We ran HSE06+D3 on half-Heusler TiNiSn (F-43m) and found that its a is 5.797 angstrom. When it is measured, a = 5.927 Å (MgAgAs type (half-Heusler)).
When Ag7AsS6 (P213, cubic) is calculated with DFT (LDA), the a is 10.207 angstrom. As measured, it has a = 10.475 Å (diffraction).